{"compound": "MgPb₂Se₃", "space_group": "P3̄m1, trigonal", "system": "-2.4% isotropic strain within the (0001) plane", "method": "DFT (PBEsol)", "atomic volume [Å³/atom]": 25.1}
{"compound": "perovskite-type LaRh₃B", "lab value": "volume = 15.42 Å³/atom (diffraction)", "method": "DFT (PBEsol)", "atomic volume [Å³/atom]": 15.1}
{"compound": "K2TlInCl8", "space_group": "I-4", "method": "DFT (r2SCAN)", "formation energy from the elements [eV atom⁻¹]": -1.54}
{"compound": "GaAlAsBi", "space_group": "R3m, rhombohedral", "method": "TASK", "calculated E_gap [eV]": 0.00}